Computed values

tetragonal GaZr$_2$ [I4/mcm] by HISS -> volume 20 Å³ per atom [measured: volume 20.39 Å³/atom (diffraction)]